{"compound": "CuGa₃As₂Te₂", "space_group": "No. 115", "method": "hybrid DFT (HSE06)", "computed band gap [eV]": 0.9}
{"compound": "In₄Al₁₅BAs₂₀", "space_group": "No. 1", "method": "hybrid DFT (HSE06)", "computed band gap [eV]": 2.1}
{"compound": "Mg₃₀CdZnO₃₂", "space_group": "No. 123", "method": "hybrid DFT (HSE06)", "computed band gap [eV]": 5.7}
{"compound": "Cu₂(BF₄)F₃", "space_group": "No. 2", "method": "r²SCAN+U+rVV10", "computed band gap [eV]": 3.3}
{"compound": "CaAl₂SiS₆", "space_group": "No. 64", "method": "hybrid DFT (HSE06)", "computed band gap [eV]": 4.2}
{"compound": "BeCN₂", "space_group": "No. 122", "method": "hybrid DFT (HSE06)", "computed band gap [eV]": 5.8}
{"compound": "TiGe₇O₁₆", "space_group": "No. 65", "method": "hybrid DFT (HSE06)", "computed band gap [eV]": 3.2}
{"compound": "Ca₂PtO₄", "space_group": "No. 55", "method": "hybrid DFT (HSE06)", "computed band gap [eV]": 2.8}
{"compound": "LiSb₂S₄", "space_group": "No. 227", "method": "r²SCAN+rVV10", "computed band gap [eV]": 0.0}
{"compound": "Mg₂Ir₃Ge₅", "space_group": "No. 217", "method": "hybrid DFT (HSE06)", "computed band gap [eV]": 0.0}
{"compound": "wurtzite AlP", "space_group": "P63mc", "method": "GW (G0W0 from r²SCAN)", "computed band gap [eV]": 3.0, "lab value": "AlP (phase not stated): band gap = 2.45 eV (approximate)"}
{"compound": "ordered InSb₀.₁₂₅P₀.₈₇₅", "space_group": "No. 156", "method": "G0W0 with spin-orbit coupling", "computed band gap [eV]": 1.0}
{"compound": "Hf₂TiO₆", "space_group": "No. 88", "method": "hybrid DFT (HSE06)", "computed band gap [eV]": 5.0}
{"compound": "pyrite-type zinc disulfide", "method": "DFT (r2SCAN)", "computed band gap [eV]": 1.8, "lab value": "band gap = 2.7 eV"}
{"compound": "Al2Si7C7N2", "space_group": "Cmc21", "method": "hybrid DFT (HSE06)", "computed band gap [eV]": 3.3}
{"compound": "Ba₂ZnS₃", "space_group": "No. 62", "method": "G0W0 with spin-orbit coupling", "computed band gap [eV]": 3.5, "lab value": "band gap = 3.18 eV (powder, optical absorption spectrum)"}
{"compound": "Y₂InTe₄", "space_group": "No. 166", "method": "optB86b-vdW", "computed band gap [eV]": 0.0}
{"compound": "SnMoO4", "space_group": "Cmmm", "method": "DFT (r2SCAN)", "computed band gap [eV]": 0.0}
{"compound": "Sc₂Nb₄C₃N₃", "space_group": "No. 164", "method": "DFT (r2SCAN)", "computed band gap [eV]": 0.0}
{"compound": "BaPb₂F₆", "space_group": "No. 189", "method": "hybrid DFT (HSE06)", "computed band gap [eV]": 4.5}
{"compound": "lithium metavanadate", "space_group": "No. 161", "method": "DD-RSH-CAM", "computed band gap [eV]": 4.7, "lab value": "LiVO3 (C2/c): band gap = 3.1 eV (powder, 295 K, diffuse reflectance)"}
{"compound": "silicon monotelluride", "space_group": "No. 12", "method": "hybrid DFT (HSE06)", "computed band gap [eV]": 0.0, "lab value": "SiTe (amorphous): optical gap = 1.24 eV (mobility edge to mobility edge transition, pump-probe reflectivity)"}
{"compound": "ordered Sb₂Te₀.₅Se₂.₅", "space_group": "No. 160", "method": "hybrid DFT (HSE06)", "computed band gap [eV]": 0.2}
{"compound": "Cu3Hg2Ga3Sn4Te16", "space_group": "P-4", "method": "hybrid DFT (HSE06)", "computed band gap [eV]": 1.1}
{"compound": "Ag2CuVO4", "space_group": "I-4", "method": "r²SCAN+rVV10", "computed band gap [eV]": 0.0}
{"compound": "cubic yttrium sesquioxide", "method": "DD-r²SCANH with spin-orbit coupling", "computed band gap [eV]": 6.8, "lab value": "band gap = 5.6 eV (approximate value)"}
{"compound": "AgBi₂I₇", "space_group": "No. 2", "method": "r²SCAN+rVV10", "computed band gap [eV]": 1.6, "lab value": "AgBi2I7 (phase not stated): band gap = 1.87 eV (film)"}
{"compound": "CoPd₂Cu", "space_group": "No. 187", "method": "DFT (r2SCAN)", "computed band gap [eV]": 0.0}
{"compound": "neodymium oxytungstate", "space_group": "No. 19", "method": "hybrid DFT (HSE06)", "remark": "4f levels left out", "computed band gap [eV]": 4.8}
{"compound": "MgBeF₄", "space_group": "No. 63", "method": "hybrid DFT (HSE06)", "computed band gap [eV]": 9.8}
{"compound": "TiNbO₄", "space_group": "No. 2", "method": "r²SCAN+U", "computed band gap [eV]": 1.2}
{"compound": "vanadium(V) sulfide", "space_group": "No. 43", "method": "DFT (r2SCAN)", "computed band gap [eV]": 1.2}